Calculated properties

Calculations on PbBe3S3Se in No. 25 with mBEEF yield a volume of 18.9 Å³ per atom.

Calculations on BaTiTe3 in No. 156 with PET-OMat-S (machine-learned potential) yield a volume of 34.4 Å³ per atom.

With vdW-DF3-opt2, we obtain for MgPb2ZnTe4 in No. 25 a volume of 38.4 Å³ per atom.

Calculations on C2N2Te in No. 64 (P = 1.5 GPa) with r2SCAN+D3(BJ) yield a volume of 19.6 Å³ per atom.

With HSE06, we obtain for Re3Ir in No. 221 (biaxial ε∥ = -2%, (001) plane) a volume of 14.0 Å³ per atom.

With r2SCAN, we obtain for RbPrTe2 in No. 166 a volume of 40.5 Å³ per atom.

With PBEsol, we obtain for BaNbAs2 in No. 166 a volume of 23.7 Å³ per atom.

With SevenNet-0 (machine-learned potential), we obtain for Li2Ga2O3Te in No. 5 a volume of 18.0 Å³ per atom.

Calculations on Fe5Pt4Ni in Pmmm with r2SCAN+rVV10 yield a volume of 13.3 Å³ per atom.

Calculations on PdTlSe in No. 12 with PET-OMat-S (machine-learned potential) yield a volume of 26.3 Å³ per atom.

Calculations on Sn2GeSi in R-3m (-1.2% biaxial strain in the (11-20) plane) with PET-OMat-S (machine-learned potential) yield a volume of 28.5 Å³ per atom.

With MACE-MPA-0 (machine-learned potential), we obtain for Cr4Al11 in P-1 (+1.2% uniaxial strain along [100]) a volume of 14.8 Å³ per atom.

Experiment gives unstrained VSe (P63/mmc) a volume of 16.59 Å³/atom (diffraction). With HSE06, we obtain for VSe in No. 194 (biaxial ε∥ = +1%, (0001) plane) (remark: not the ground state) a volume of 19.7 Å³ per atom.

Calculations on PbCu3Te2Se2 in Fmm2 with r2SCAN yield a volume of 25.7 Å³ per atom.

Calculations on Mg5Zr3 in No. 139 (biaxial ε∥ = -4.5%, (001) plane) with EAM (force field) yield a volume of 20.5 Å³ per atom.

Calculations on NaRb2Ag3BiSb in No. 160 with r2SCAN yield a volume of 34.5 Å³ per atom.